Calculated properties

Within HSE06@PBE, a two-dimensional crystal of mercury(I) tungstate is found to have a calculated lowest direct band-gap energy E_dir of 4.138 eV. orthorhombic ordered AlP0.2As0.6Sb0.2 (Imm2, orthorhombic) ((001) biaxial strain, ε∥ = +2.4%, ε⊥ = 0) was studied in PBE, where its calculated lowest direct band-gap energy E_dir equals 1.018 eV. Within PBEsol, TlLuS2 (R-3m) is found to have a calculated lowest direct band-gap energy E_dir of 2.360 eV. Within r2SCAN+rVV10, monoclinic silicon(IV) bromide (P2_1/c, monoclinic) (+1.5% strain along the [001] axis, no transverse cell relaxation) is found to have a calculated lowest direct band-gap energy E_dir of 4.712 eV. tetragonal ordered In0.25Ga0.75P (P-4m2, tetragonal) was studied in GW (G0W0 from PBE), where its calculated lowest direct band-gap energy E_dir equals 1.988 eV. Within AM05, cubic Al5AuS8 (F-43m, cubic) is found to have a calculated lowest direct band-gap energy E_dir of 1.171 eV. In the lab, AlGaO3 (alloy, R-3c) shows a band gap of 6.45 eV (film, XPS energy-loss onset). rhombohedral AlGaO3 (R3m, rhombohedral) was studied in r2SCAN+D3(BJ), where its calculated lowest direct band-gap energy E_dir equals 2.496 eV. monoclinic AgBMgO3 (C2/c, monoclinic) (at the lattice parameters of NaMgBO3) was studied in PBE0@PBE, where its calculated lowest direct band-gap energy E_dir equals 4.322 eV. In the lab, SiC (F-43m) shows a smallest direct gap of 6.0 eV (3C, 298 K). Within HSE06, 3C-carborundum (F-43m, cubic) is found to have a calculated lowest direct band-gap energy E_dir of 5.750 eV. Within PBE, LaLuY2O6 (P3m1) (-0.75% biaxial strain in the (0001) plane) is found to have a calculated lowest direct band-gap energy E_dir of 4.178 eV. Experiment gives unstrained GaN (F-43m) a band gap of 3.28 eV. Within PBE0@PBE, zinc-blende gallium mononitride (+1.5% [111] uniaxial strain) is found to have a calculated lowest direct band-gap energy E_dir of 3.531 eV. As measured, CdSe (F-43m) has a band gap of 1.7 eV (sphalerite, 300 K, direct). Within HSE03, sphalerite-type cadmium(II) selenide is found to have a calculated lowest direct band-gap energy E_dir of 1.264 eV. CsF (Fm-3m) (on the lattice of TlF) was studied in HSE06, where its calculated lowest direct band-gap energy E_dir equals 6.889 eV. Experimentally, BN (hexagonal (layered), P63/mmc) has a smallest direct gap of 6.42 eV (film, 300 K, photocurrent excitation spectroscopy). h-BN (P63/mmc) (+2% biaxial strain in the (0001) plane) was studied in GW (G0W0 from PBE), where its calculated lowest direct band-gap energy E_dir equals 4.898 eV. Within PBE0, trigonal AlIn2N6Sc3 (P31m, trigonal) (at the lattice parameters of Ga3AlIn2N6) is found to have a calculated lowest direct band-gap energy E_dir of 4.259 eV. When unstrained SiO2 (P42/mnm) is measured, the optical gap is 8.75 eV (single crystal, 290 K, optical absorption threshold). alpha-cristobalite SiO2 (P41212) (-1% uniaxial strain along [001]) was studied in HSE06@PBE, where its calculated lowest direct band-gap energy E_dir equals 7.423 eV.